DFT results

Formula & Space group & Case & Functional & Result & experiment \\
\hline
NiCu$_{3}$As$_{2}$ & P4mm & - & r2SCAN & D$_{calc}$ 8.22 g/cm3; E$_{hull}$ (compound itself excluded from the hull) 138 meV per atom; cohesive energy of the solid 3.68 eV per atom; electronic density of states at the Fermi level N(E$_{F}$) 0.38 per eV per atom & - \\
alpha-sodium molybdate & - & - & r2SCAN & atomic volume 13.3 Å^3/atom & volume 13.50 Å³/atom (298 K, diffraction) \\
Ga$_{3}$InAs$_{4}$ at a strain of +1.8% & - & - & golden rule on k·p from HSE with spin-orbit coupling, exact exchange interpolated by composition & radiative recombination coefficient B 1.29 10⁻¹⁰ cm³/s & - \\
Cu2ThN2 & P-3m1 & (10-12) surface & r2SCAN & E$_{surf}$ 0.54 J/m2 & - \\
sodium hexachloroplumbate (0001) surface & P312 & - & band alignment in G0W0 (on r²SCAN's bands) & G₀W₀ ionisation potential (IP) 10.11 eV; E$_{vac}$ − E$_{CBM}$ (G0W0, most stable face) 6.36 eV & - \\
YPdPb (110) surface & F-43m & - & r²SCAN+rVV10 & E$_{surf}$ 1.25 J/m2 & - \\
Be$_{4}$GaAsTe$_{4}$ & R3m & - & HSE06 & computed E$_{g}$ 1.42 eV & - \\
Pd$_{3}$Ag-coated rhodium (111) at 200 °C under a strain of +2% & - & - & VASP (RPBE) & d-band centroid -1.86 eV; minimum exchange energy with the second layer 0.67 eV; C–O stretching frequency of atop CO 2052 cm^-1; Θ_CO 0.25 ML & - \\
TiN(001) surface after addition of 1 Cl and 2 H and removal of 1 N (configuration 599807) & - & - & our DFT code (PBEsol) & energy relative to the starting structure -0.37 eV & - \\
Ba2BiInSe5 & Cmc21 & - & HSE06 & computed minimum vertical gap between the valence and conduction bands 2.09 eV & - \\
Y$_{6}$Mg$_{7}$Ga$_{8}$O$_{28}$ & P-1 & - & r2SCAN & D$_{calc}$ 4.83 g/cm3; E$_{hull}$ (compound itself excluded from the hull) 51 meV per atom; cohesive energy of the solid 5.71 eV per atom & - \\
PaGeSe (001) surface & I4/mmm & - & r²SCAN+rVV10 & E$_{vac}$ − E$_{F}$ 4.14 eV & - \\